crystal; space group; system; measured; functional; result
trigonal NbS; P-3m1, No. 164; Pd_Nb defect, 1 of 18 replaced; -; r²SCAN; ΔE_sub 0.9 eV
tetragonal Ni2B; I4/mcm, No. 140; Na_Ni defect, 1 of 16 replaced; -; r²SCAN; ΔE_sub 2.8 eV
rhombohedral Rh3In4; R-3m, No. 166; (0001) surface plane, 7.2-Å-thick slab; -; HSE; work function 4.1 eV
monoclinic HfNi2Si3; C2/m, No. 12; -; -; rev-vdW-DF2; density of states within about 0.4 eV of the Fermi energy 0.350 states/eV per atom
Ni3Bi2Te2; C2/m; (001) surface, 11.5 Å film; -; LDA; work function 4.5 eV
tetragonal TaMoN; P4/nmm, No. 129; -; -; r²SCAN-L; density of states within about 0.4 eV of the Fermi energy 0.245 states/eV per atom
tetragonal ZrTi2V2N5; I4/mmm, No. 139; (110) surface plane, 6.4-Å-thick slab; -; r²SCAN+rVV10; work function 3.1 eV
monoclinic As2Se3; P21/c; Sb substituting for Se (site 2 of 3), 1 in 24; undoped As2Se3 (P21/c): band gap 1.85 eV; DD-RSH-CAM; "theoretical max. energy gap near EF 1.111 eV; theoretical energy separation between the highest filled and lowest empty states 1.111 eV; net magnetic moment of the simulation cell (spin only) 1 μB; maximum local spin moment 0.500 μB"
trigonal Sn2PtSe6; P-31m, No. 162; -; -; HLE16; "theoretical max. energy gap near EF 1.195 eV; theoretical energy separation between the highest filled and lowest empty states 1.195 eV"
tetragonal LaPdGeN; P4/nmm, No. 129; (100) surface plane, 7.9-Å-thick slab; -; EV93; work function 2.5 eV
tetragonal BaZrO3; I4/mcm, No. 140; -; BaZrO3 (perovskite, Pm-3m): band gap 5.0 eV (powder, optical spectroscopy); HSE; theoretical energy gap 4.7 eV
triclinic BaBiO3; P-1, No. 2; Se_Bi defect (site 2 of 2), 1 of 6 replaced; -; PET-OMAD-S (machine-learned potential); ΔE_sub 0.9 eV